DFT results

At the LAK level, Pd3CuZn2 [P4/mmm, no. 123] shows a volume of 15 Å3/atom. At the r²SCAN+rVV10 level, Y4ScAl5 [P4/mmm, no. 123] shows an enthalpy of formation of -0.5 eV/atom. According to r²SCAN+D3(BJ), TaMoS3Te [P3m1, no. 156] has a degree of spin polarisation around EF of -39.74 % and a largest local spin magnetic moment μ_spin of 0.362 Bohr magnetons. At the HSE06 level, MgY3O [Pm-3m, no. 221] (on the lattice of MgSc3O) shows an electronic density of states near the Fermi level (within about 0.2 eV) of 0.448 states/eV per atom. According to HLE17, SrCaI3Br [C2/m, no. 12] has a hole effective mass (harmonic mean over directions) of 1.184 m_0. At the PBEsol level, YAg4Al [F-43m, no. 216] shows a Hill shear modulus of 41.37 GPa, an E_Hill of 109.5 GPa, a C11 of 143.9 GPa, a C12 of 83.18 GPa, a C44 of 50.90 GPa and a VRH Poisson's ratio of 0.324. According to PBEsol, MoPtO4 [I41md, no. 109] has a K0 of 225 GPa. At the r²SCAN+rVV10 level, spinel MgV2O4 [Fd-3m, no. 227] (-0.8% uniaxial strain along [001]) (remark: not the ground state) shows an electronic density of states near the Fermi level (within about 0.4 eV) of 0.505 states/eV per atom, a degree of spin polarisation around EF of 99.43 %, a largest local spin magnetic moment μ_spin of 1.640 Bohr magnetons, a strain-induced change in total energy of 0.065 meV/atom and an axial stress under uniaxial loading (tensile positive) of -0.030 GPa. When MgV2O4 (Fd-3m) is measured, the ordered moment is 0.47 μB (for V, the component along c, at a low temperature, by neutron diffraction, on a single crystal). At the HSE06 level, PdMn7 [Fm-3m, no. 225] (remark: doubtful) shows an enthalpy of formation of 0.1 eV/atom. At the N12 level, Rb2CaMgAs2 [P-4m2] shows a Hill shear modulus of 14.57 GPa, an E_Hill of 35.92 GPa, a C11 of 50.76 GPa, a C12 of 10.82 GPa and a C13 of 13.19 GPa. According to HSE06, AgSb3 [P4/mmm, no. 123] (on the lattice of AgIn3) has an electronic density of states near the Fermi level (within about 0.2 eV) of 0.430 states/eV per atom and a mean magnitude of the group velocity on the Fermi surface of 9.527 10⁵ m/s. According to HSE06, Co3NiSi4 [R3, no. 146] (remark: doubtful: it includes the strain energy of another functional's geometry) has an enthalpy of formation of -0.4 eV/atom. At the r2SCAN level, chalcopyrite AgAlS2 (at 0.5 GPa) shows a static dielectric constant of 8. At the PBEsol level, LaNi2Ag3 [P6/mmm] shows an electronic density of states near the Fermi level (within about 0.2 eV) of 0.359 states/eV per atom, a Hill shear modulus of 48.72 GPa, an E_Hill of 128.2 GPa, a C11 of 181.0 GPa, a C12 of 91.46 GPa and a C13 of 75.71 GPa. According to r²SCAN-L, GaAlP2 [C2/m, no. 12] (at 1 GPa) has a volume of 20 Å3/atom. At the r2SCAN level, TiCuB [Cmcm, no. 63] (-1.5% biaxial strain in the (001) plane) shows an electronic density of states near the Fermi level (within about 0.2 eV) of 0.325 states/eV per atom, a strain-induced change in total energy of 6.125 meV/atom and an average in-plane stress (σxx + σyy)/2 (tensile > 0) of -6.151 GPa. According to r2SCAN, Zr3Ag2AuAl3 [P-62m, no. 189] has an electronic density of states near the Fermi level (within about 0.2 eV) of 0.526 states/eV per atom. According to r2SCAN, K3Bi3TeS2Se3 [Cm, no. 8] has an enthalpy of formation of -0.9 eV/atom. According to N12, LaPd4Zn [F-43m, no. 216] has an enthalpy of formation of -0.6 eV/atom. According to HSE06+D3(BJ), InS [R3m, no. 160] has a computed E_gap of 1.7 eV. As measured, InS (Pnnm) has a band gap of 1.9 eV (single crystal, 300 K, optical measurements). At the HISS level, La3As2O [Immm, no. 71] shows a computed E_gap of 0.0 eV. According to PBEsol, Na2HgSnSeS3 [P1] has a computed E_gap of 1.4 eV. According to DD-r²SCANH, HfZrN2O [I4mm, no. 107] (+1.5% uniaxial strain along [110]) has a computed E_gap of 3.2 eV. At the PBEsol+D3 level, KLaS2 [R-3m, no. 166] shows a volume of 28 Å3/atom. As measured, it has a volume of 28.79 Å³/atom (300 K, diffraction).